compound  symmetry  functional  V/N [Å^3/atom]  experiment
Pu₂CaK₃O₆  C2/m  r2SCAN meta-GGA  16.7  -
IrKH₂Cl₈  P1̄  r2SCAN+rVV10  22.1  -
SnSc₈Sb₅  I4̄  r2SCAN meta-GGA  23.7  -
PtCeBr₆  C2/m  r2SCAN+rVV10  32.2  -
Cd₃K₂Cs₂O₅  P1̄  r2SCAN meta-GGA  20.3  -
PbCsAsS₄  P2₁  r2SCAN+rVV10  28.9  -
IrFeMn₂  I4̄m2  r2SCAN meta-GGA  13.5  -
Al₅Ru₆Mn  Cmmm  r2SCAN meta-GGA  13.2  -
NpSc₂Rb₃S₆  C2/m  r2SCAN+rVV10  25.5  -
RuFeP₂  P2₁/m  r2SCAN meta-GGA  12.4  -
CdRh₄Gd  F4̄3m  r2SCAN meta-GGA  17.0  -
GaPdHf  P6̄2m  r2SCAN meta-GGA  17.1  GaPdHf (P-62c): volume = 16.99 Å³/atom (293 K, diffraction)
BiYCaSrO₆  P4̄n2  r2SCAN meta-GGA  14.5  -
BiAgPd₂  P4/mmm  r2SCAN meta-GGA  18.4  -
Pm3Sm5N8  R-3m  r2SCAN meta-GGA  16.3  -
PaCd₂AgO₆  C2/m  r2SCAN meta-GGA  14.7  -
In₂Pd₄SrBa  P6̄m2  r2SCAN meta-GGA  24.9  -
InCu₁₄Mn  Amm2  r2SCAN meta-GGA  12.3  -
Co₂ScSi₃  C2/m  r2SCAN meta-GGA  13.2  -
Au₂Mn  Pnma  r2SCAN meta-GGA  16.8  -
B₃S₃Br₃  P2₁/c  r2SCAN+rVV10  24.6  volume = 26.09 Å³/atom (diffraction)
Sc6As2PTe3  C2/m  r2SCAN meta-GGA  22.6  -
Cs3VS4  Pnma  r2SCAN+rVV10  33.5  volume = 33.38 Å³/atom (153 K, diffraction)
Dy3FeO6  Cmc21  r2SCAN+U  13.2  -